Computed values

- tetragonal LuMn2Ge2 [I4/mmm]: r²SCAN DOS near EF (about ±0.2 eV) 0.534 states/eV per atom, electron spin polarization in an energy window around EF -41.04 %, largest single-site spin moment (m_max) 3.628 Bohr magnetons; vs experiment: ordered moment 2.32 μB (polycrystal, for Mn, 2 K, neutron powder diffraction)
- tetragonal Ba2CuFeO3S [P4/nmm]: PBEsol theoretical density 6.174 g/cc, mean nearest-neighbor separation 2.241 angstrom, lattice parameter along the a axis 3.954 angstrom, c-axis lattice parameter 16.32 angstrom, mean first-shell distance at the Ba site 2.752 angstrom
- tetragonal TiTaCoSi2 [I-4m2]: PBEsol magnetic moment 0.34 μB/atom
- InScBi [P4/nmm]: vdW-DF2 enthalpy of formation -0.24 eV per atom
- monoclinic CaTe2O5 [C2/c]: LDA electron effective mass 0.89 m0
- cubic TiRhCoCd [F-43m]: PBEsol enthalpy of formation -0.30 eV per atom
- trigonal InB2NSb2 [P3m1], same cell size and shape as GaB2NSb2: HSE06 bulk modulus B 151 GPa
- cubic SrPtGa [P213]: MACE-MPA-0 (machine-learned potential) polycrystalline longitudinal sound velocity 3.160 km/s, polycrystalline transverse sound velocity 1.456 km/s, Debye temperature from elastic wave velocities 165.5 K
- tetragonal MnIrCoAl [P4/nmm], uniaxial strain ∥ [001]: +1.6%: rVV10 magnetic moment 1.06 μB/atom
- monoclinic C5H8Se3 [C2/c]: rVV10 electron effective mass 2.46 m0
- orthorhombic strontium peroxide [Pnma], (010) plane strained biaxially by +1.5%, remaining dimensions unchanged: PBEsol (remark: doubtful: the k-points may have missed a band edge, or a crossing of bands) electron effective mass 1.11 m0
- Heusler ZrCo2Al: PET-OMat-S (machine-learned potential) polycrystalline shear modulus in the Voigt-Reuss-Hill approximation 75.97 GPa, Young's modulus E in the Hill approximation 195.9 GPa, stiffness matrix element C11 245.2 GPa, stiffness matrix element C12 110.3 GPa, stiffness matrix element C44 82.23 GPa, Poisson's ratio (Hill) 0.290